| Crystal | Symmetry | System | Method | Remark | Result | experiment |
|---|---|---|---|---|---|---|
| Pt3Pb3STe5 | No. 8 | - | PET-OMat-S (machine-learned potential) | without LO-TO splitting | highest Γ-point phonon frequency 234 cm^-1 | - |
| In4SiS4 | Cc | -1% uniaxial strain along [010] | GW (G0W0 from PBEsol) | - | computed energy band gap 0.8 eV | - |
| C4H6O2 | No. 14 | external pressure of 1.5 GPa | r2SCAN+D4 | - | volume per atom 8 Å³ per atom | C4H6O2 (P21/c) at ambient pressure: volume 8.96 Å³/atom (180 K, diffraction) |
| Li3Sn | No. 225 | - | r2SCAN meta-GGA | - | computed energy band gap 0.0 eV | - |
| Ti6Si2BC | C2/m | - | PET-OMat-S (machine-learned potential) | without LO-TO splitting | highest Γ-point phonon frequency 617 cm^-1 | - |
| SrCu2SiTe4 | No. 23 | - | r2SCAN+D4 | - | computed energy band gap 0.0 eV | - |
| manganese aluminum | No. 123 | ε_[001] = -0.75%, uniaxial | MS-PBEl | - | computed energy band gap 0.0 eV | - |
| Ca2CdPBi | No. 36 | - | SCAN+rVV10 | - | computed energy band gap 0.3 eV | - |
| Ti2Ag2CoCuAl2 | P-4m2 | - | PET-OMat-S (machine-learned potential) | - | volume per atom 15 Å³ per atom | - |
| Z phase (TaCrN) | - | - | DFT (PBEsol) | without LO-TO splitting | highest Γ-point phonon frequency 592 cm^-1 | - |
| Cu2MnGaSe4 | No. 121 | - | MACE-MPA-0 (machine-learned potential) | - | volume per atom 23 Å³ per atom | - |
| MnAg3Se4 | No. 121 | magnetic moments reversed on every other (110) plane | r2SCAN meta-GGA | doubtful: it includes the strain energy of another functional's geometry | energy difference ΔE with respect to the ferromagnetically initialised state 127.2 meV per Mn atom | - |
| Cu3Au-type Pt3Sn | - | ε_[111] = +2%, uniaxial | vdW-DF-cx | - | volume per atom 16 Å³ per atom | unstrained Pt3Sn (Pm-3m): volume 16.00 Å³/atom (diffraction) |
| PrScSb | No. 139 | - | r2SCAN+SOC | - | magnetic moment per atom 1.3 μB/atom | - |
| TiRuCo2Si5 | P3m1 | - | MS2 | doubtful: it includes the strain energy of another functional's geometry | formation energy per atom -0.3 eV/atom | - |
| RbKCdO2 | I4mm | - | PBEsol+D3(BJ) | - | volume per atom 21 Å³ per atom | - |
| Au2CuSb | No. 123 | - | SCAN | doubtful: it includes the strain energy of another functional's geometry | formation energy per atom 0.1 eV/atom | - |
| C8H6S2 | No. 14 | ε_[001] = +1.5%, uniaxial | PBEsol+D3(BJ) | - | computed E_g (direct) 2.728 eV | - |
| Hf5TaSiC3 | No. 156 | - | r2SCAN meta-GGA | - | D_calc 11.87 g/cm³; mean nearest-neighbour (NN) spacing 2.334 Å; lattice parameter a 3.223 Å; unit cell dimension c 17.68 Å; average distance from the Hf site to its first coordination shell 2.586 Å | - |
| Sc6CrIr5 | No. 71 | - | r2SCAN meta-GGA | - | N(E) within ~0.4 eV of E_F 0.313 states/eV per atom; spin polarization ratio near the Fermi energy 16.94 %; largest atomic spin magnetic moment 3.598 μ_B | - |
| CrPt5P | No. 123 | in the ferromagnetic phase | DFT (PBEsol) | - | lattice parameter a 3.894 Å; unit cell dimension c 6.841 Å; D_calc 16.94 g/cm³; mean nearest-neighbour (NN) spacing 2.520 Å | - |
| GdPd2Si2 | No. 139 | ε_[001] = -3%, uniaxial | HSE03 | - | N(E) within ~0.2 eV of E_F 0.349 states/eV per atom; spin polarization ratio near the Fermi energy -2.98 %; largest atomic spin magnetic moment 7.099 μ_B | - |
| pyrite-type platinum dinitride | - | ε_[001] = +1.5%, uniaxial | HSE06 hybrid DFT | doubtful | hole effective mass m_h* harmonically averaged over directions 0.273 mₑ | - |
| Np2Rh2Zn | No. 127 | - | DFT (PBEsol) | - | lowest Γ-point phonon frequency excluding acoustic modes (imaginary reported as negative) 43.13 cm^-1 | - |
| Zr5SnSi2 | No. 140 | lattice fixed to that of Ti5SnSi2 | DFT (PBEsol) | - | N(E) within ~0.4 eV of E_F 0.721 states/eV per atom | - |
| Ta2Cr3Ni | No. 166 | - | DFT-LDA | - | N(E) within ~0.2 eV of E_F 1.344 states/eV per atom | - |
| C10H8N2S2 | No. 14 | external pressure of 1 GPa | HISS | - | average electron effective mass 1.28 mₑ | - |
| Fe5MnSi2 | P-4m2 | - | SevenNet-l3i5 (machine-learned potential) | - | elastic modulus C44 141.5 GPa; Hill-averaged Poisson ratio 0.369; speed of sound (longitudinal, polycrystalline) 6.671 km s⁻¹; v_t (polycrystal) 3.039 km s⁻¹; Debye temperature from elastic constants 459.8 K | - |
| InB2Al4N7 | No. 160 | - | r2SCAN-L | - | hole effective mass m_h* harmonically averaged over directions 0.779 mₑ | - |
| TiNbMo5 | No. 42 | ε_[010] = +1%, uniaxial | MACE-MPA-0 (machine-learned potential) | - | strain energy 1.062 meV/atom; stress along the uniaxial loading direction (positive for tension) 2.112 GPa | - |
| ordered Si0.5Ge0.5 | No. 82 | - | DFT (PBEsol) | - | volume per atom 21 Å³ per atom | - |
| CoPd2 | I4/mmm | - | DFT (PBEsol) | - | N(E) within ~0.2 eV of E_F 0.961 states/eV per atom; mean Fermi velocity ⟨v_F⟩ 3.785 10⁵ m/s; spin polarization ratio near the Fermi energy -66.96 %; arithmetic mean of the Voigt and Reuss shear moduli 90.17 GPa; E_Hill 236.3 GPa; elastic modulus C11 355.5 GPa | - |